Electronic dielectric constant, by material and method

Ruddlesden-Popper Sr2TiO4 (I4/mmm)
- calculated, GGA-PBE: 4.97
- calculated, GGA-PBEsol: 5.052
- calculated, r²SCANh: 4.3
- calculated, r²SCAN0: 3.99
- calculated, HSE: 4.21
- calculated, r²SCAN, on the r²SCAN+rVV10 structure: 4.55
- calculated, PBE+D3: 4.98
- calculated, r²SCAN: 4.55
- lab: 4.5 (powder, infrared reflectivity fit)

fergusonite CeNbO4
- calculated, r²SCAN+U shifted to the HSE06 gap: 4.29
- calculated, r²SCAN+U and HSE06: 4.33
- calculated, HSE: 4.33
- lab: 4.38 (polycrystal, oscillator fit to infrared reflectivity)

α-Ga2O3 (R-3c)
- calculated, HLE16: 3.667
- calculated, GGA-PBEsol: 4.373
- calculated, LDA: 4.249
- calculated, PBE0: 3.83
- calculated, r²SCAN: 4.01
- calculated, r²SCAN+D4: 4.006
- calculated, GGA-PBE: 4.487
- calculated, HSE: 3.84
- lab: 3.69 (α, corundum)

hexagonal MnTe
- calculated, HSE: 10.9
- calculated, r²SCAN shifted to the HSE06 gap: 10.7
- calculated, PBEsol+U: 12.2
- calculated, r²SCAN+rVV10 shifted to the HSE06 gap: 11
- lab: 11.5 (hexagonal, single crystal, 300 K, unpolarised light, Kramers-Kronig of IR reflectance)

TeO2 (P41212)
- calculated, r²SCAN: 4.2
- lab: 5.38 (alpha, tetragonal paratellurite, single crystal, along c, 300 K, FT-IR reflectance)

filled skutterudite UFe4P12
- calculated, r²SCAN shifted to the HSE06 gap: 17.4
- calculated, r²SCAN and PBEsol+U: 21.2
- lab: 17 (filled skutterudite, cubic, single crystal, infrared reflectance with Kramers-Kronig analysis)

bismuthinite (Bi2S3)
- calculated, GGA-PBEsol: 15.26
- calculated, r²SCAN: 11.86
- calculated, PBE0: 9.73
- calculated, HSE: 10
- calculated, GGA-PBE: 12.2
- calculated, r²SCAN+rVV10 with independent particles and r²SCAN+rVV10's gap, on the r²SCAN+rVV10 structure: 12.8
- calculated, B3LYP: 8.19
- calculated, LDA: 16.5
- lab: 10.9 (orthorhombic)

MoS2 (P63/mmc)
- calculated, HSE: 10
- calculated, r²SCAN: 12.34
- calculated, r²SCAN+rVV10 shifted to the HSE06 gap: 10.8
- calculated, LDA: 12.74
- lab: 15.2 (single crystal, in the basal plane, oscillator fit to polarized infrared reflectance)
- lab: 6.25 (2H, along c, infrared reflectivity)
- lab: 6.2 (single crystal, along c, oscillator fit to polarized infrared reflectance)

beta-YF3-type YbF3
- calculated, r²SCAN shifted to the HSE06 gap: 2.31
- lab: 2.367 (along b, 295 K, polarized infrared reflectance)
- lab: 2.397 (along c, 295 K, polarized infrared reflectance)
- lab: 2.529 (along a, 295 K, polarized infrared reflectance)

CCTO (CaCu3Ti4O12)
- calculated, HSE: 5.83
- calculated, r²SCAN shifted to the HSE06 gap: 5.53
- calculated, r²SCAN and HSE06: 5.83
- lab: 6.5 (perovskite-derived cubic, single crystal, infrared reflectivity fit)

2H-MoS2 (P63/mmc)
- calculated, r²SCAN: 11.7
- calculated, an independent-particle absorption spectrum (r²SCAN, shifted to HSE06's gap), by independent particles: 12.11
- calculated, r²SCAN+rVV10 and r²SCAN: 11.7
- calculated, r²SCAN and r²SCAN+rVV10: 11.7
- calculated, HSE06, on the structure from r²SCAN+rVV10: 11.32
- calculated, r²SCAN+rVV10 shifted to the HSE06 gap: 11.9
- calculated, r²SCAN+D4 with independent particles and r²SCAN+D4's gap: 12.76
- calculated, HSE: 11.3
- lab: 6.2 (single crystal, along c, oscillator fit to polarized infrared reflectance)

trigonal Se (P3121)
- calculated, r²SCAN and r²SCAN+rVV10: 10.7
- calculated, r²SCAN+rVV10 and r²SCAN: 10.7
- calculated, HSE: 9.25
- calculated, r²SCAN: 10.53
- calculated, r²SCAN+rVV10 shifted to the HSE06 gap: 10.3
- lab: 6.6 (in the basal plane, crystalline, infrared)
- lab: 12.8 (trigonal, along c)

rock-salt NaCl
- calculated, HSE: 2.38
- calculated, PBE0: 2.37
- calculated, HSE06+D3: 2.44
- calculated, GGA-PBEsol: 2.568
- calculated, revPBE+D3: 2.48
- calculated, GGA-PBE: 2.485
- calculated, RPBE: 2.36
- calculated, LDA: 2.674
- lab: 2.25 (NaCl structure, square of refractive index)
- lab: 2.32

fluorite UO2
- calculated, r²SCAN+U shifted to the HSE06 gap: 5.03
- lab: 5.3 (298 K)

rutile SnO2
- calculated, r²SCANh: 3.89
- calculated, PBE0: 3.87
- calculated, GGA-PBE: 4.85
- calculated, GGA-PBEsol: 4.7
- calculated, HSE06 with independent particles, by independent particles on HSE06's bands: 3.64
- calculated, r²SCAN+rVV10 with independent particles and HSE06's gap: 3.74
- calculated, HSEsol: 3.88
- calculated, r²SCAN with independent particles and HSE06's gap: 3.74
- lab: 4 (rutile, directional average)
- lab: 3.9 (rutile)
- lab: 4.05 (average over crystal directions)
- lab: 4.1 (approximate value)

orthorhombic YTiO3
- calculated, HSE: 4.81
- calculated, PBEsol+U: 5.11
- calculated, r²SCAN+U shifted to the HSE06 gap: 4.89
- lab: 4.1 (along a, 25 K, far-infrared ellipsometry)
- lab: 3.5 (along c, 25 K, far-infrared ellipsometry)
- lab: 4 (along a, 25 K, far-infrared ellipsometry)